K2Mo9S11 (R-3c): theory against experiment

Volume. Experiment gives 20.29 Å³/atom (293 K, diffraction). Calculations give 20.61 Å³/atom with r2SCAN.